{"formula": "MgSiF6", "sg": "R-3", "xc": "r2SCAN meta-GGA", "bulk modulus K [GPa]": 33}
{"formula": "CsTbCdSe3", "sg": "#63", "experimental value": "density 5.682 g/cm³ (orthorhombic, 153 K, X-ray density)", "xc": "r2SCAN meta-GGA", "ρ [g/cc]": 5.51, "decomposition energy ΔE_d (compound minus competing phases) [meV/atom]": -8}
{"formula": "Th3In2C", "sg": "#213", "case": "(110) surface plane", "xc": "r2SCAN meta-GGA", "surface energy per unit area [J/m^2]": 1.01}
{"formula": "CuNbO3", "sg": "#12", "xc": "r2SCAN+U", "net magnetic moment μ [μ_B/atom]": 0.00}
{"formula": "Pr2Ni3Si5", "sg": "Ibam", "xc": "r2SCAN meta-GGA", "formation energy [eV atom⁻¹]": -0.76}
{"formula": "B2 ZrRu", "sg": "Pm-3m", "xc": "r2SCAN meta-GGA", "rms Fermi velocity [10⁵ m/s]": 8.11, "plasma energy along the a direction [eV]": 4.84, "Drude plasma frequency for E ∥ b [eV]": 4.84, "c-axis plasma frequency [eV]": 4.84}
{"formula": "Na3SiTe3", "sg": "#14", "xc": "r2SCAN meta-GGA", "G-modulus [GPa]": 10, "modulus of elasticity in tension [GPa]": 25}
{"formula": "Li2IrGa", "sg": "#216", "xc": "the RPA on formation and cohesion (on r2SCAN's orbitals)", "random-phase-approximation (RPA) formation energy [eV atom⁻¹]": -0.40, "RPA atomization energy per atom [eV atom⁻¹]": 3.60}
{"formula": "In2SbAs", "sg": "P-4m2", "xc": "r2SCAN+rVV10", "hyperbolic window width ΔE [eV]": 0.00, "C*": 2, "L* colour parameter": 68, "red–green coordinate a*": 1, "b* component in CIE L*a*b* color space": 1, "α_sol (flat surface) [%]": 62}
{"formula": "V2P3O10", "sg": "#11", "xc": "r2SCAN+U", "average volume per atom [Å^3/atom]": 11.7}
{"formula": "Ti4ON", "sg": "#43", "case": "(111) surface plane", "xc": "r2SCAN meta-GGA", "surface energy per unit area [J/m^2]": 1.98}
{"formula": "YbSi2", "sg": "#191", "xc": "r2SCAN meta-GGA", "average volume per atom [Å^3/atom]": 18.3}
{"formula": "Lu2O2(O2)", "sg": "#12", "xc": "r2SCAN meta-GGA", "G-modulus [GPa]": 78, "modulus of elasticity in tension [GPa]": 203}
{"formula": "La2CoGaO6", "sg": "#148", "xc": "HSE06 hybrid DFT", "calculated E_g [eV]": 3.68}
{"formula": "LiP", "sg": "P21/c", "experimental value": "density 2.022 g/cm³ (LiAs type, single crystal, X-ray density, X-ray diffraction)", "xc": "r2SCAN meta-GGA", "ρ [g/cc]": 2.01, "decomposition energy ΔE_d (compound minus competing phases) [meV/atom]": -8, "crystal binding energy relative to isolated atoms [eV atom⁻¹]": 3.09}
{"formula": "SiTe", "sg": "#36", "xc": "r2SCAN+rVV10", "vdW-corrected r2SCAN phonon thermal conductivity κ_ph in the direction of best heat conduction at 300 K [W m⁻¹ K⁻¹]": 13.8}
{"formula": "Mg3HgTe4", "sg": "#215", "xc": "r2SCAN+rVV10", "remark": "without LO-TO splitting", "highest Γ-point phonon frequency [cm⁻¹]": 270}
{"formula": "SrCa2O3", "sg": "#164", "xc": "Boltzmann equation in r2SCAN", "ratio of maximum to minimum directional lattice thermal conductivity at 300 K from the Boltzmann transport equation with the r2SCAN functional": 1.15, "smallest principal value of the lattice thermal conductivity tensor at 300 K from the Boltzmann transport equation with r²SCAN [W m⁻¹ K⁻¹]": 8.28, "mode-averaged phonon linewidth normalized by frequency at 300 K with the r2SCAN meta-GGA [%]": 2.1, "mean κ_lat at T = 300 K obtained by solving the phonon Boltzmann equation with r2SCAN force constants [W m⁻¹ K⁻¹]": 9.11}
{"formula": "SrLaMgRuO6", "sg": "P21", "xc": "r2SCAN meta-GGA", "remark": "without LO-TO splitting", "highest Γ-point phonon frequency [cm⁻¹]": 745}
{"formula": "AgIn", "sg": "Pm-3m", "xc": "r2SCAN meta-GGA", "rms Fermi velocity [10⁵ m/s]": 14.02, "plasma energy along the a direction [eV]": 9.44, "Drude plasma frequency for E ∥ b [eV]": 9.44, "c-axis plasma frequency [eV]": 9.44}
{"formula": "TiO", "sg": "P-62m", "xc": "r2SCAN meta-GGA", "r2SCAN electron-phonon resistivity at 300 K in the lowest-resistivity direction, including any SOC correction [μΩ cm]": 23.80}
{"formula": "BiInS3", "sg": "#62", "case": "temperature: 600, bands: hse06, carriers: holes, doping: 19", "xc": "strained cells' stresses (r2SCAN+rVV10)", "P-wave modulus (AMSET input) [GPa]": 71}
{"formula": "Ti2Bi", "sg": "#139", "xc": "GGA-PBEsol", "calculated E_g [eV]": 0.00}
{"formula": "Rb2BaO2", "sg": "#14", "xc": "PBE0", "average volume per atom [Å^3/atom]": 26.3}
{"formula": "In2GeTe6", "sg": "#15", "xc": "DD-RSH-CAM with spin-orbit coupling", "calculated E_g [eV]": 1.34}
{"formula": "Sr2Zn3Al", "sg": "#187", "xc": "r2SCAN meta-GGA", "line resistivity at 8 nm linewidth and 300 K (square cross-section, r2SCAN with any spin-orbit coupling correction) [μΩ cm]": 32.9, "Drude relaxation time at 300 K (r2SCAN, with any spin-orbit correction) [fs]": 7.0, "Ziman resistivity ρ_e-ph at T = 77 K [μΩ cm]": 5.50, "plasma frequency (r2SCAN, with any SOC correction) [eV]": 5.05, "phonon-limited TCR at 300 K (r2SCAN, including any SOC correction) [% per K]": 0.347, "maximum-to-minimum directional resistivity ratio from r2SCAN with any spin-orbit coupling correction": 1.90}
{"formula": "RbYMnWO6", "sg": "#4", "xc": "r2SCAN+U", "formation energy [eV atom⁻¹]": -2.67}
{"formula": "Fe2GeO5", "sg": "#2", "xc": "derived from displacements and Berry phases for the dielectric response (r2SCAN+U)", "lowest polar phonon frequency [cm⁻¹]": 128}
{"formula": "Sr3In2", "sg": "#139", "xc": "r2SCAN+rVV10", "hyperbolic window width ΔE [eV]": 0.00, "C*": 9, "L* colour parameter": 81, "red–green coordinate a*": 7, "b* component in CIE L*a*b* color space": 5, "smallest eigenvalue of the plasma frequency tensor [eV]": 3.32}
{"formula": "Ca3NiMnO6", "sg": "#167", "experimental value": "ordered moment 2.2 μB (for Mn, neutron powder diffraction)", "xc": "r2SCAN meta-GGA", "maximum magnetic moment on an individual atom [μB]": 2.46, "μ_0M_s [T]": 0.00, "energy change from FM to the most stable non-FM ordering [meV per magnetic atom]": -19}
{"formula": "CaCdO2", "sg": "#166", "experimental value": "Cd0.5Ca0.5O (alloy, Fm-3m): optical gap 2.83 eV", "xc": "HSE06 hybrid DFT", "calculated direct gap E_g^dir [eV]": 3.92, "ρ [g/cc]": 5.75, "decomposition energy ΔE_d (compound minus competing phases) [meV/atom]": 2}
{"formula": "Ca5GeSi2", "sg": "#140", "xc": "GGA-PBEsol", "G-modulus [GPa]": 29, "modulus of elasticity in tension [GPa]": 71}